Computed values

Task: estimate the SOGGA result for tetragonal lanthanum vanadate [No. 141] (-2% uniaxial strain along [100]).
Answer: volume per atom 14.7 Å3/atom
When unstrained LaVO4 (P21/c) is measured, the volume is 13.91 Å³/atom (diffraction).